Measurements on CaSnO3 (Pnma) find a volume of 12.42 Å³/atom (diffraction). Within DFT-r2SCAN, perovskite calcium stannate is found to have an atomic volume of 12.4 Å³ per atom. Measurements on BaLa2PtO5 (P4/mbm) find a volume of 15.73 Å³/atom (diffraction). BaLa2PtO5 (P4/mbm) was studied in DFT-r2SCAN, where its atomic volume equals 15.8 Å³ per atom. Y5Si2Sb2 (Cmce) was studied in DFT-r2SCAN, where its atomic volume equals 26.1 Å³ per atom. Zr5C3As2 (R-3m) was studied in DFT-r2SCAN, where its atomic volume equals 15.8 Å³ per atom. Sr3LaP3 (R3c) was studied in r²SCAN+rVV10, where its atomic volume equals 27.7 Å³ per atom. Within r²SCAN+U+rVV10, CuBeF4 (Pnma) is found to have an atomic volume of 10.9 Å³ per atom. Na2Li4Lu4O9 (C2/m) was studied in DFT-HSE06, where its atomic volume equals 12.4 Å³ per atom. NiTiO4 (I4_1md) was studied in r²SCAN+U, where its atomic volume equals 9.6 Å³ per atom. zinc-blende GeSi (F-43m) was studied in HSEsol, where its atomic volume equals 21.0 Å³ per atom. Within r²SCANh, NaNb3O5F6 (C2/c) is found to have an atomic volume of 15.2 Å³ per atom. Tl3Er7In6O24 (R-3) was studied in DFT-r2SCAN, where its atomic volume equals 14.0 Å³ per atom. Within r²SCAN+rVV10, (OF3)(PF6) (P6_3) is found to have an atomic volume of 11.8 Å³ per atom. Al2GeTe (P-4m2) was studied in DFT-r2SCAN, where its atomic volume equals 26.7 Å³ per atom. Within r²SCAN+U, MgNiP2O7 (C2) is found to have an atomic volume of 10.6 Å³ per atom. TmHf3B8 (P6/mmm) was studied in DFT-r2SCAN, where its atomic volume equals 10.2 Å³ per atom. RuBe4Al (F-43m) was studied in DFT-PBEsol, where its atomic volume equals 9.4 Å³ per atom. Within r²SCAN+U, BaCuAs2O7 (P2_1/c) is found to have an atomic volume of 14.6 Å³ per atom. Nd2BiO2 (P-3m1) was studied in r²SCAN+rVV10, where its atomic volume equals 21.7 Å³ per atom. Within DFT-r2SCAN, La2YO4 (Fd-3m) is found to have an atomic volume of 18.0 Å³ per atom. Sn2Se3 (R-3m) was studied in vdW-DF-cx, where its atomic volume equals 25.4 Å³ per atom. Rb2NaSbSeS3 (Cm) was studied in r²SCAN+rVV10, where its atomic volume equals 29.0 Å³ per atom. NaSbTeO6 (P312) was studied in r²SCAN+rVV10, where its atomic volume equals 13.1 Å³ per atom. Within r²SCAN+U, CaTi4O8 (P-1) is found to have an atomic volume of 13.3 Å³ per atom. Experimentally, V2B3 (Cmcm) has a volume of 8.41 Å³/atom (diffraction). V2B3 (Cmcm) was studied in DFT-r2SCAN, where its atomic volume equals 8.2 Å³ per atom.